First-principles data

Formula  Symmetry  System  Method  Remark  Result  observed
Hg3BeSe4  I-42m  -  r²SCAN, harmonic  -  min ω<sub>opt</sub>(Γ) (r2SCAN, < 0 if imaginary) 21 1/cm; frequency of the top phonon branch at Γ at the r2SCAN level, ignoring LO-TO splitting 442 1/cm; lowest r2SCAN vibrational frequency among modes that double the unit cell (negative for an imaginary mode) 18 1/cm; max. imag. phonon freq. (r2SCAN, listed as negative, 0 if none) 0 1/cm; max. phonon freq. (r2SCAN) 454 1/cm; phonon DOS centroid (r2SCAN) 148 1/cm  -
β-GeS2  P21/c  wavelength: 355, thickness: 2000, diameter: 50, bias: 3, gap: HSE06, bands: semilocal, hole mobility: 10.5  a device simulation on DFT inputs  with an input set by hand  μ<sub>p</sub> in the photodiode 10.5 cm2/V·s  -
V5Ga2C3  R-3m  -  r2SCAN meta-GGA  -  formation energy from the elements -0.60 eV atom⁻¹  -
trigonal Fe<sub>2</sub>Co<sub>3</sub>Ga  No. 164  -  r2SCAN meta-GGA  -  mass density 8.68 g cm⁻³; decomposition energy (negative if stable) -5 meV/atom; cohesive energy per atom 4.64 eV atom⁻¹; DOS at E<sub>F</sub> 0.19 per eV per atom  -
trigonal CsP<sub>3</sub>O<sub>8</sub>  No. 147  -  r²SCAN+rVV10  -  computed bandgap 6.00 eV  -
MgHg2CdTe4  I-42m  -  HSE06 hybrid DFT  -  computed direct band gap 1.06 eV; computed E<sub>g</sub> (with SOC) 0.77 eV; mass density 6.23 g cm⁻³; decomposition energy (negative if stable) 8 meV/atom  -
tetragonal PdIn<sub>4</sub>(112)  No. 125  -  r²SCAN+rVV10  -  electron work function 4.04 eV  -
tetrarooseveltite (BiAsO<sub>4</sub>)  -  (101) face  r2SCAN meta-GGA  -  ionization potential 6.61 eV  -
rhombohedral ZnAlSbTe  No. 160  -  a model fitted to full electron-phonon transport (PBEsol, on bands fitted to HSE06's, with spin-orbit coupling)  -  n-type PF_max (averaged over directions, model fitted to full electron-phonon matrix elements) 12 μW/(cm K²)  -
Ba3FeMoO7  I4mm  -  r²SCAN+U  -  computed bandgap 1.19 eV  -
monoclinic PbSnS<sub>2</sub>  No. 11  -  r²SCAN+rVV10  -  formation energy from the elements -0.58 eV atom⁻¹  -
rhombohedral Sb<sub>2</sub>Te<sub>2</sub>S  No. 166  -  r²SCAN's bands fitted to HSE06's (with spin-orbit coupling)  -  electronic band gap used (HSE06 hybrid functional, spin-orbit effects included) 0.21 eV  -
monoclinic InGa<sub>2</sub>Sb<sub>3</sub>  No. 9  -  r²SCAN+rVV10  -  total magnetic moment per atom 0.00 μB per atom  -
rhombohedral V<sub>6</sub>Mo(70-71)  No. 148  -  r2SCAN meta-GGA  -  surface formation energy 2.99 J/m^2  -
monoclinic Bi<sub>2</sub>HgO<sub>4</sub>  No. 12  -  r2SCAN meta-GGA  -  bulk modulus B 37 GPa  -
rock-salt SrPo  -  -  HSE06 hybrid DFT  -  computed direct band gap 2.34 eV; mass density 6.13 g cm⁻³; decomposition energy (negative if stable) -354 meV/atom  density = 6.3 g/cm³ (halite type)
trigonal Cd<sub>5</sub>Te<sub>4</sub>Se  No. 156  -  r²SCAN+rVV10  -  total magnetic moment per atom 0.00 μB per atom  -
marcasite LiO<sub>2</sub>  -  -  r2SCAN meta-GGA  -  V/N 8.9 Å³/atom  volume = 9.61 Å³/atom (diffraction)
triclinic AuIn<sub>3</sub>O<sub>6</sub>  No. 2  -  r²SCAN+rVV10  -  modulus of rigidity (G) 64 GPa; Young's modulus (Y) 172 GPa  -
cubic Sc<sub>2</sub>AgTl  No. 225  -  r²SCAN with spin-orbit coupling  -  r2SCAN+SOC band gap 0.00 eV  -
trigonal Sr<sub>3</sub>Fe<sub>3</sub>SbSi<sub>2</sub>O<sub>14</sub>  No. 150  -  r²SCAN+U, with HSE06's ε∞  -  highest Γ-point phonon frequency including LO–TO splitting 1016 1/cm  -
Ta3Mo  Immm  (114) surface  r2SCAN meta-GGA  -  surface formation energy 3.04 J/m^2  -
cubic MgAg<sub>2</sub>In  No. 225  -  r2SCAN meta-GGA  -  V/N 18.7 Å³/atom  -
monoclinic Sm<sub>2</sub>Ge<sub>2</sub>O<sub>7</sub>  No. 12  -  r2SCAN meta-GGA  -  formation energy from the elements -2.78 eV atom⁻¹  -
monoclinic Te<sub>2</sub>O<sub>5</sub>  No. 4  -  Boltzmann equation in r²SCAN  -  wave-like tunneling fraction of the lattice thermal conductivity at 300 K from the Boltzmann transport equation with r2SCAN 3.22 %; max/min LTC anisotropy at 300 K (DFT-r2SCAN + BTE) 3.08; lowest principal lattice thermal conductivity at 300 K from the phonon Boltzmann equation with r2SCAN force constants 2.94 W m-1 K-1; ⟨Γ/ω⟩ (phonon BTE, r2SCAN, 300 K) 1.55 %; κ<sub>l</sub>,avg at T = 300 K (r²SCAN) 6.33 W m-1 K-1  -
double perovskite Bi<sub>2</sub>NiMnO<sub>6</sub>  No. 14  -  r²SCAN+rVV10  -  computed bandgap 1.25 eV  -
rhombohedral Sr<sub>6</sub>ScGa(BO<sub>3</sub>)<sub>6</sub>  No. 148  -  r²SCANh  -  formation energy from the elements -3.06 eV atom⁻¹  -
rhombohedral RbScTe<sub>2</sub>  No. 166  -  HSE06 hybrid DFT  -  computed bandgap 1.64 eV  -
tetragonal MgGa<sub>2</sub>SnN<sub>4</sub>  No. 121  gap: HSE06, wavelength: 532, thickness: 500  r²SCAN with independent particles and HSE06's gap, at 532 nm  -  n at 532 nm (for ħω < direct E<sub>g</sub>) 2.49; Δn at 532 nm (for hν < direct E<sub>g</sub>) 0.000  -
hexagonal KInS<sub>2</sub>  No. 194  -  HSE06 hybrid DFT  -  computed direct band gap 3.12 eV; computed E<sub>g</sub> (with SOC) 3.03 eV  -
orthorhombic CaNiIn<sub>4</sub>  No. 63  -  r²SCAN+rVV10  -  mass density 7.02 g cm⁻³; decomposition energy (negative if stable) 13 meV/atom; cohesive energy per atom 3.34 eV atom⁻¹; DOS at E<sub>F</sub> 0.33 per eV per atom  -
LaNiO2(O2)  P-1  -  r²SCAN+U  -  computed direct band gap 1.43 eV  -